Sn7WO16 in R-3, no. 148 by r²SCANh -> computed VBM–CBM gap 0.00 eV
Ba3Ag4Bi4 in Immm by r²SCAN+rVV10 -> computed VBM–CBM gap 0.00 eV
Ba3IrO6 in C2/m, no. 12 by DFT-r2SCAN -> computed VBM–CBM gap 0.81 eV
YGaS3 in Cmcm, no. 63 by DFT-HSE06 -> computed VBM–CBM gap 1.82 eV
AgCd2GaSe2S2 in Cm, no. 8, start: HSE06 by GW (G0W0@HSE06) -> computed VBM–CBM gap 1.45 eV
GdCrO3 in Pnma, no. 62 by DFT-HSE06 -> computed VBM–CBM gap 4.41 eV; vs experimental value: optical gap = 3.21 eV (from a Tauc plot for a direct gap, at an unstated temperature, by diffuse reflectance, on a powder)
Ag2BeGeS4 in I-4 by DFT-HSE06 -> computed VBM–CBM gap 2.66 eV
ErCu4Be in P-6m2, no. 187 by DFT-r2SCAN (remark: 4f levels left out) -> computed VBM–CBM gap 0.00 eV
BiSb3S6 in R3m, no. 160 by r²SCAN+rVV10 -> computed VBM–CBM gap 0.61 eV
arsenopyrite-type FeAsTe by DFT-HSE06 -> computed VBM–CBM gap 1.55 eV
Bi3InTe6 in R3m, no. 160 by r²SCAN+rVV10 -> computed VBM–CBM gap 0.29 eV
SmPt2Cu3 in P6/mmm, no. 191 by DFT-r2SCAN (remark: 4f levels left out) -> computed VBM–CBM gap 0.00 eV